[PBEsol] B19 TiPt in Pmma, (100) surface, 11.4 Å film: DOS within ~0.2 eV of EF = 1.000 states/eV per atom
[LDA] Bi2As2SeTe5 in P2/m (remark: doubtful: it includes the strain energy of another functional's geometry): heat of formation = -0.09 eV per atom
[PBE] ordered YSc0.5In0.5N2 in Pmmm, no. 47, Si_N (next to 2 In, 2 Sc and 2 Y), site fraction 1/16: cell length a = 3.426 Å, unit-cell edge length b = 4.855 Å, unit cell dimension c = 6.910 Å, average nearest-neighbor distance at the 6-coordinate dopant site = 2.633 Å, relative variation of the volume per atom = 5.664 %
[PBEsol] ordered Ta0.5Nb0.5C in P4/mmm, no. 123: heat of formation = -0.66 eV per atom
[vdW-DF2] Hf3S2Se2Te2 in C2/m, no. 12, two-dimensional crystal, 1 layer thick (remark: doubtful: it includes the strain energy of another functional's geometry): heat of formation = -1.22 eV per atom
[PBEsol] CoPd, slab cut parallel to the (11-20) plane, ~8 Å thick, outermost Pd replaced by Cu: average nearest-neighbor distance = 2.377 Å, thickness d from the bottommost to the topmost atom = 6.458 Å, nearest-neighbour distance from a substitution site to the rest of the slab = 2.470 Å
[LDA] Mg in R-3m, (0001) surface, 13.0 Å film (remark: doubtful): DOS within ~0.2 eV of EF = 0.436 states/eV per atom
[PBE] ordered PbS0.8Te0.2 (010) surface in C2/m, no. 12, t_film = 4.3 Å: surface formation energy = 0.15 J/m2
[PBEsol] CN2Ta2W in Amm2, no. 38: DOS within ~0.2 eV of EF = 0.144 states/eV per atom
[PBE] Ge2IrNi in Pmn2_1, no. 31 (remark: doubtful): DOS within ~0.2 eV of EF = 0.197 states/eV per atom
[HSE06@PBE] MgI2O6 in P3, neutral O vacancy (next to 1 I and 1 Mg), 27-atom cell: theoretical largest eigenvalue gap in the neighborhood of the Fermi level = 3.061 eV, theoretical HOMO-LUMO energy gap ΔEHL = 3.061 eV
[PBE] MgO3Zn2 in P2/m, no. 10, V_Zn^× (site 3 of 3), 48-atom supercell, elemental reference states: E_f = 3.90 eV
[GFN1-xTB (tight binding)] SiGe7 in Cm, neutral Ge interstitial, 32-atom cell: DOS within ~0.4 eV of EF = 0.211 states/eV per atom
[MACE-MPA-0 (machine-learned potential)] CuNi2Sn in Ama2, no. 40: Hill shear modulus = 52.01 GPa, Young's modulus E in the Hill approximation = 138.8 GPa, ν (Hill average) = 0.334, polycrystalline longitudinal sound velocity = 4.737 km s⁻¹, transverse elastic wave velocity in the polycrystal = 2.363 km s⁻¹, Debye temperature ΘD from the average sound velocity = 332.7 K
[PBEsol] HfSnS2Se2, neutral Hf vacancy in a sheet, 36-atom cell (remark: doubtful): DOS within ~0.4 eV of EF = 0.166 states/eV per atom
[PBEsol] rock-salt rubidium bromide, V_Rb^×, periodic cell with 32 atoms (remark: doubtful): total spin magnetic moment of the cell = 0.983 μ_B
[PBE] KIn4 in I4/mmm, (100) surface, 4.9 Å film: electron work function = 3.43 eV
[PBE+D3(BJ)] bismuth telluride in R-3m, no. 166: theoretical electronic band gap = 0.24 eV [observed: band gap = 0.15 eV (rhombohedral tetradymite, spectroscopy)]
[LDA] C54 titanium digermanide (001) surface, t_film = 11.0 Å: DOS within ~0.2 eV of EF = 0.767 states/eV per atom
[PBE] rock-salt sodium fluoride in Fm-3m, no. 225: cell length a = 4.696 Å, ρ_calc = 2.694 g/cm³, average nearest-neighbor distance = 2.348 Å, average nearest-neighbor distance around F (CN = 6) = 2.348 Å [observed: a = 4.62 Å (cubic), density = 2.802 g/cm³ (NaCl structure)]
[PBEsol] ordered MoAs0.5P0.5 (100) surface in Pmn2_1, no. 31, t_film = 9.8 Å: surface formation energy = 2.03 J/m2
[SevenNet-l3i5 (machine-learned potential)] Co5Ni4Pd in P3m1, no. 156: heat of formation = 0.03 eV per atom
[PBE] yttrium orthoaluminate in R32, no. 155, N_O (next to 2 Al and 2 Y), 16.7% N-doped: total spin magnetic moment of the cell = 1 μ_B, maximum spin magnetic moment on a single atom = 0.552 μ_B
[r2SCAN] zinc-blende Si0.5Ge0.5 (110) surface, hydrogen-terminated film, 9.9 Å thick: theoretical electronic band gap = 1.35 eV [observed: Si0.5Ge0.5 (alloy, amorphous): optical gap = 1.43 eV (film, hydrogenated a-Si,Ge:H, about 50 at.% Ge, magnetron sputtered, Tauc plot)]
[SevenNet-l3i5 (machine-learned potential)] GaInO3 in Cm, no. 8: heat of formation = -1.62 eV per atom
[PBEsol] Cu5Ir (100) surface in C2/m, no. 12, t_film = 18.8 Å: DOS within ~0.2 eV of EF = 0.552 states/eV per atom
[PBE+D3(BJ)] PtSe4Ti in P-3m1, no. 164, As_Se (next to 3 Ti), site fraction 1/16: substitution energy = 1.23 eV
[PBE] CdPbSe2 (100) surface in Pmn2_1, no. 31, t_film = 8.1 Å: ionization energy = 5.18 eV
[PBE+D3] CSi5 (100) surface in I-4m2, no. 119, hydrogen-terminated film, 7.1 Å thick: ionization energy = 4.01 eV
[PW91] Al2NbRu4Ti in R-3m, no. 166, Hf_Nb, site fraction 1/4 (remark: doubtful): DOS within ~0.4 eV of EF = 0.543 states/eV per atom
[LDA] vanadium disilicide, slab cut parallel to the (0001) plane, ~8 Å thick, outermost V replaced by Nb: DOS within ~0.2 eV of EF = 0.771 states/eV per atom
[PET-OMat-S (machine-learned potential)] HfSnSe4 in I41/a, (001) surface, 3.4 Å film: surface formation energy = 0.33 J/m2